First-principles data

formula, space group, system, functional, remark, result, lab value
AuHfPdPt, F222, -, PBEsol, -, calculated Eg 0.00 eV, -
Al3Au2CuHfTi2, Amm2, -, r2SCAN, -, E_form -0.48 eV atom⁻¹, -
AgBCo, P4/nmm, on the lattice of MgCoB, r2SCAN, -, ρ0 × λ (∥ c) 10.87 10⁻¹⁶ Ω m², -
N2VY, R-3m, on the lattice of YTaN2, LDA, -, "near-Fermi-level density of states (DOS, window half-width ≈ 0.2 eV) 0.586 states/eV per atom; ⟨vF⟩ 2.565 10⁵ m/s; ħω_p (directional average) 3.141 eV; ħω_p,ab 3.358 eV; bare c-axis plasma frequency ωp,c 2.653 eV; bulk resistivity × MFP, directional mean 14.44 10⁻¹⁶ Ω m²", -
AgY3, P4/mmm, -, r2SCAN, -, "near-Fermi-level density of states (DOS, window half-width ≈ 0.4 eV) 1.350 states/eV per atom; largest normal-mode wavenumber at the simulation cell's Brillouin-zone center 150.6 cm⁻¹", -
B19 NbPt, -, +0.8% uniaxial strain along [001], SevenNet-0 (machine-learned potential), -, average volume per atom 16.7 Å³/atom, -
CsRb3Sr2Ca2As4, Fmm2, at 1.5 GPa, r2SCAN, without LO-TO splitting, top zone-centre optical mode 218 cm⁻¹, -
ordered Ti0.25Hf0.25Zr0.5, P4/mmm, -, HSE06, -, frequency of the lowest Γ-point optical mode (negative values denote imaginary frequencies) 85.46 cm⁻¹, -
B2GaO6Sr, R-3, -1% biaxial strain in the (0001) plane, HSE06, -, average volume per atom 11.3 Å³/atom, -
ordered Na0.8Li0.2I, R-3m, -, r2SCAN, -, lattice constant a 4.501 Å; unit cell dimension c 55.44 Å; volumetric mass density 3.757 g/cm³; mean NN distance 3.175 Å, -
Ca3Cu2Mg, P4/mmm, -1% biaxial strain in the (100) plane, r2SCAN, -, frequency of the lowest Γ-point optical mode (negative values denote imaginary frequencies) 71.47 cm⁻¹, -
AgAsBa2, R-3m, -, LDA, -, conduction-band effective mass 0.24 m0, -
FLaLuNSe, C2/m, -, r2SCAN+SOC, doubtful: the cell and its end members may not have kept one structure, "E_mix (ref. La2NSeF and Lu2NSeF, both C2/m) 70.13 meV atom⁻¹", -
MnSc2O, R3m, -, r2SCAN+rVV10, -, average volume per atom 15.1 Å³/atom, -
GeSi5, P3m1, -0.75% biaxial strain in the (0001) plane, LDA (VWN), -, "calculated direct gap Eg,dir 1.428 eV", -
AgF8LuSr2, I4/mmm, -, r2SCAN, -, frequency of the lowest Γ-point optical mode (negative values denote imaginary frequencies) 62.79 cm⁻¹; mean clamped-ion dielectric constant 2.369; zero-frequency electronic refractive index (directional average) 1.539; birefringence (ne − no) -0.009, -
CuInTe2 (copper indium telluride), R3m, -, PBEsol, without LO-TO splitting, top zone-centre optical mode 189 cm⁻¹, -
AuK3Se2, R-3c, -, r2SCAN, -, frequency of the lowest Γ-point optical mode (negative values denote imaginary frequencies) 47.48 cm⁻¹; mean clamped-ion dielectric constant 3.548; zero-frequency electronic refractive index (directional average) 1.884; birefringence (ne − no) 0.378, -
ordered Ba0.5Sr0.5MnSnSb, Amm2, -, r2SCAN, -, E_form -0.53 eV atom⁻¹, -
AlBCu2Se4, I-4, -1.5% uniaxial strain along [001], HSEsol, -, calculated Eg 2.47 eV, -
ordered TaAl1.5In0.5, Fmmm, -, optB88-vdW, -, E_form 0.08 eV atom⁻¹, -
In2STe2, I4_1md, -, PBEsol, -, average volume per atom 39.9 Å³/atom, -
Ag5Ca, F-43m, -, PBEsol, -, frequency of the lowest Γ-point optical mode (negative values denote imaginary frequencies) 45.84 cm⁻¹, -
HfScW4, F-43m, -, r2SCAN, -, volumetric mass density 14.56 g/cm³; mean NN distance 2.835 Å; lattice constant a 7.592 Å; average distance from the Hf site to its 16 nearest neighbors 3.183 Å, -
GaNbNi4, C2/m, "+2% biaxial strain in the (010) plane, other dimensions held", r2SCAN, -, frequency of the lowest Γ-point optical mode (negative values denote imaginary frequencies) 103.3 cm⁻¹, -
Al7As3P2Sb2, R3m, -, r2SCAN, -, frequency of the lowest Γ-point optical mode (negative values denote imaginary frequencies) 38.47 cm⁻¹, -
AsIn6P5, C222, -, HISS, -, "calculated direct gap Eg,dir 1.539 eV", -
TiNi6Cd, P4/mmm, -, PET-OMat-S (machine-learned potential), -, frequency of the lowest Γ-point optical mode (negative values denote imaginary frequencies) 106.6 cm⁻¹, -
ZrRuAl, Cmcm, -, r2SCAN+SOC, -, "near-Fermi-level density of states (DOS, window half-width ≈ 0.2 eV) 0.536 states/eV per atom", -
Pd3Mg, I4/mmm, -, LDA, -, "near-Fermi-level density of states (DOS, window half-width ≈ 0.2 eV) 0.695 states/eV per atom; ⟨vF⟩ 2.716 10⁵ m/s", -
CsAuF6, R-3, -3% biaxial strain in the (10-10) plane, r2SCAN, -, unit cell dimension c 7.732 Å; volumetric mass density 5.397 g/cm³; mean NN distance 2.051 Å; shortest F nearest-neighbour distance 1.909 Å; distance from F to its farthest first-shell neighbor 1.911 Å; strain component in the direction normal to (10-10) 1.937 %, unstrained CsAuF6 (R-3): c = 8 Å (powder XRD)
Al3Pt2Ru2Ti, P4mm, -, WC, -, "near-Fermi-level density of states (DOS, window half-width ≈ 0.2 eV) 0.312 states/eV per atom", -